| formula | space group | system | theory | remark | result | measured |
|---|---|---|---|---|---|---|
| indium scandium nitride (InSc4N5) | I4/m, #87 | - | optB88-vdW | - | orientationally averaged effective hole mass (harmonic average) 0.446 m0 | - |
| C5H4N2O3S2 | P-1, #2 | -3.6% (001) biaxial strain | DFT-r2SCAN | - | average electron effective mass 2.34 m0 | - |
| Mg3Zn4STe6 | R3m, #160 | - | DFT-PBEsol | - | E_f -0.63 eV per atom | - |
| C4F4S3 | P-1, #2 | - | HISS+SOC | - | calculated direct gap Eg,dir 4.224 eV; orientationally averaged effective hole mass (harmonic average) 4.081 m0 | - |
| vanadium sulfide (V5S6) | P-31c, #163 | - | DFT-HSE06 | - | calculated E_gap 0.00 eV | - |
| YSc2BN4 | Pmmm, #47 | - | DFT-PBEsol | without LO-TO splitting | ω_max(Γ) 726 cm-1 | - |
| CTe2 | Pa-3, #205 | - | r²SCAN+rVV10 | - | cell parameter a 7.508 Å; density ρ 4.194 g cm⁻³; mean NN distance 1.905 Å; shortest Te nearest-neighbor distance 1.905 Å | - |
| K3ScH2F4 | C2/m, #12 | - | B3PW91 | - | calculated direct gap Eg,dir 5.672 eV | - |
| tantalum molybdenum carbide (TaMoC2) | P-6m2, #187 | - | DFT-PBEsol | - | lowest ω_opt(Γ) (< 0 if imaginary) 160.4 cm-1 | - |
| indium gallium telluride (InGaTe3) | R3m, #160 | - | HSE06+D3(BJ) | - | calculated E_gap 0.00 eV | - |
| Hf-Ga compound Hf5Ga3 | P63/mcm, #193 | +1.6% (0001) biaxial strain | DFT-r2SCAN | - | cell parameter a 8.069 Å; c 5.622 Å; density ρ 11.54 g cm⁻³; mean NN distance 2.772 Å; d_min(Ga–first shell) 2.759 Å; distance from Ga to its farthest first-shell neighbor 3.316 Å | unstrained Hf5Ga3 (P63/mcm): a = 7.962, c = 5.677 Å (diffraction) |
| Li-Cu compound Li8Cu | I4/mmm, #139 | - | AM05 | - | E_f 0.05 eV per atom | - |
| SrNbNO2 | Ima2, #46 | under an applied pressure of 10 GPa | DFT-HSE06 | - | cell parameter a 7.884 Å; b-axis length 5.633 Å; c 5.652 Å; density ρ 5.994 g cm⁻³; mean NN distance 2.025 Å; d_min(O–first shell) 1.953 Å | - |
| lead cadmium tin telluride (PbCdSn4Te6) | P2/m, #10 | under an applied pressure of 6 GPa | DFT-r2SCAN | - | volume per atom 28.8 Å^3/atom | - |
| Sc-Ru-Zn compound Sc3Ru2Zn4 | C2/m, #12 | - | DFT (LDA) | - | near-Fermi-level density of states (DOS, window half-width ≈ 0.2 eV) 0.504 states/eV per atom | - |
| iron bismuth niobium oxide (Fe2BiNbO6) | R3, #146 | - | mBJ | - | total magnetic moment per atom 0.80 μB per atom | - |
| HgZnSSe | P63mc, #186 | - | DFT-PBEsol | without LO-TO splitting | ω_max(Γ) 319 cm-1 | - |
| magnesium tin phosphide (MgSn2P2) | R-3m, #166 | - | DFT-HSE06 | - | calculated E_gap 0.00 eV | - |
| ZrSn3S7Te | P3m1, #156 | +0.8% strain applied along the [1-100] axis | r²SCAN+rVV10 | - | calculated E_gap 0.00 eV | - |
| Co-Ag compound CoAg | P4/nmm, #129 | - | DFT (LDA) | - | incompressibility 171 GPa | - |
| K3Na2AuO2Te | P-4m2, #115 | +2% (001) biaxial strain | MACE-MPA-0 (machine-learned potential) | - | elastic strain energy 3.061 meV/atom; direction-averaged in-plane stress σip (positive for tension) 0.842 GPa | - |
| Au-Ag-Sn compound AuAg2Sn4 | C2/m, #12 | +1.5% (001) biaxial strain | PET-OMat-S (machine-learned potential) | - | volume per atom 24.5 Å^3/atom | - |
| CuY2PSe2 | I-4m2, #119 | - | SevenNet-0 (machine-learned potential) | doubtful: the cell is unstable against strain in DFT | incompressibility 53 GPa | - |
| Nb-Fe-Ni compound Nb3Fe2Ni | I4/mmm, #139 | - | DFT-HSE06 | doubtful | volume per atom 15.0 Å^3/atom | - |